Calculated properties

W3MoSe4Te4 (space group P3m1) by rev-vdW-DF2 => calculated smallest direct gap 0.652 eV
Ge3SiO8 (space group P2), +0.5% biaxial strain in the (001) plane by r²SCAN => first-shell Ge bond distance (max.) 1.972 Å, out-of-plane strain normal to (001) -0.320 %
ScInSe3 (space group P3m1) by LDA => electron effective mass m* 0.64 m_e
W2MoReS8 (space group Pmm2), (010) biaxial strain, ε = +1.5% by PBE+D3(BJ) => cell volume per atom 17.7 Å3/atom
As4S3Se3, two-dimensional (2D) nanosheet, strained +2% along both in-plane axes by PBE+D4 (remark: doubtful) => electron affinity (EA) 4.61 eV
half-Heusler MgAuSn (space group F-43m) by PBE+D3(BJ) => cell volume per atom 22.5 Å3/atom; vs expt.: volume 21.95 Å³/atom (diffraction)
ilmenite-type MgSnO3 (space group R-3) by MACE-MPA-0 (machine-learned potential) => compression modulus 147 GPa
HfWO4 (space group P4/mmm) by PBE (remark: doubtful: it includes the strain energy of another functional's geometry) => formation energy per atom -2.34 eV/atom
cubic perovskite BaZrO3, uniaxially strained by +2.4% along [001], zero transverse strain by MACE-MPA-0 (machine-learned potential) => strain energy per atom 7.247 meV per atom, uniaxial stress (+ tensile, − compressive) 6.007 GPa
NiPd (space group P-3m1) by PBEsol => magnetic moment per atom 0.49 μ_B/atom
NbWTe4 (space group P-6m2) by rev-vdW-DF2 => cell volume per atom 26.0 Å3/atom
WMo2ReSe8, two-dimensional (2D) nanosheet by PBE => density of states within about 0.2 eV of the Fermi energy 0.402 states/eV per atom
K3PBr6 (space group Fm-3m) by vdW-DF-cx => electron effective mass m* 0.48 m_e
NiSi2 (space group Fm-3m) by PBE => compression modulus 145 GPa
SrSe (space group Fm-3m), +3.6% shear deformation between [001] and [110] by LDA => static dielectric constant ε_0 11.3; vs expt.: unstrained SrSe (Fm-3m): static permittivity 8.5
CdSb-type ZnAs by PBE => cell volume per atom 20.1 Å3/atom; vs expt.: volume 19.46 Å³/atom (100 K, diffraction)
CuAlCr4S8 (space group F-43m) by vdW-DF-cx => largest single-site spin moment (m_max) 3.024 μ_B; vs expt.: ordered moment 2.2 μB (for Cr, 2 K, powder neutron diffraction)
TiMoSi4 (space group F222), uniaxially strained by +4.5% along [001], zero transverse strain by PET-OMat-S (machine-learned potential) => strain energy per atom 31.88 meV per atom, uniaxial stress (+ tensile, − compressive) 15.29 GPa
PbAl2 (space group Immm) by PET-MAD-S 1.6 (machine-learned potential) => compression modulus 52 GPa
NbMoCN (space group R3m), -3% biaxial strain in (0001), no Poisson relaxation by PBE => density of states within about 0.2 eV of the Fermi energy 0.387 states/eV per atom, Fermi-surface average of v_F 5.496 10⁵ m/s, strain energy per atom 46.96 meV per atom, avg. in-plane stress (+ = tension) -23.74 GPa
Ba2ZrTiO6 (space group P4mm), (110) biaxial strain, ε = +1.5% by rigid-ion Morse (force field) (remark: doubtful) => cell volume per atom 14.1 Å3/atom
Al4P3As (space group Cm) by PBE (remark: without LO-TO splitting) => highest Γ-point phonon frequency 422 cm⁻¹
ZnTe (space group Cmcm) by rSCAN => density of states within about 0.4 eV of the Fermi energy 0.224 states/eV per atom
MgZn3O4 (space group P3m1), (0001) biaxial strain, ε = +1% by PET-MAD-S 1.6 (machine-learned potential) => strain energy per atom 1.571 meV per atom, avg. in-plane stress (+ = tension) 2.106 GPa
Ga4PAs3 (space group P-4m2) by GFN1-xTB (tight binding) => cell volume per atom 23.6 Å3/atom
Zn2SSe (space group P-4m2), ordered, space group P-4m2, 67% unlike pairs by MACE-MPA-0+D3(BJ) (machine-learned potential) => total energy with respect to the P-4m2 configuration with 33% unlike-atom pairs 0.837 meV per atom
MnB2 (space group P6/mmm) by PBE (remark: not the ground state) => density of states within about 0.2 eV of the Fermi energy 0.319 states/eV per atom, Fermi-surface average of v_F 4.757 10⁵ m/s, spin polarization ratio near the Fermi energy 1.15 %, largest single-site spin moment (m_max) 1.815 μ_B; vs expt.: ordered moment 2.6 μB (for Mn, 77 K)
In2GaAl2Sb5 (space group Cm) by PBEsol => formation energy per atom -0.09 eV/atom
Be3ZnO3Te (space group Pm) by PBEsol => formation energy per atom -1.71 eV/atom
WMoN2 (space group Pmm2) by PBE => cell volume per atom 10.3 Å3/atom
rock-salt InN (space group Fm-3m) by RPBE => cell volume per atom 13.3 Å3/atom; vs expt.: InN (P63mc): volume 15.39 Å³/atom (diffraction)
Na3HF2 (space group C2/m) by HSE06@PBE => calculated VBM–CBM gap 5.34 eV